DFT results

* Au₄BaP₂ in R3̄m: r²SCAN DOS within ~0.2 eV of E_F 0.193 states/eV per atom
* Mo₄SeTe₇ in Pm, +0.5% uniaxial strain along [100]: PBE+D3(BJ) unit-cell parameter a 6.344 Å, cell length b 3.418 Å, lattice parameter c 13.15 Å, mass per unit volume 7.944 g/cm3, ⟨d_NN⟩ 2.677 Å, shortest Se–neighbor distance in the first coordination shell 2.516 Å
* Ge2Si in Imm2, at 8 GPa: GFN1-xTB (tight binding) (remark: doubtful: the gap is so narrow that the bands may be crossed or inverted) computed bandgap energy 0.10 eV
* 2H-AlN, +1.6% uniaxial strain along [0001], other dimensions held: PBE (remark: without LO-TO splitting) highest optical phonon frequency at Γ 689 cm-1 [measured: AlN (F-43m): highest zone-centre phonon = 646 cm⁻¹ (film, infrared spectroscopic ellipsometry)]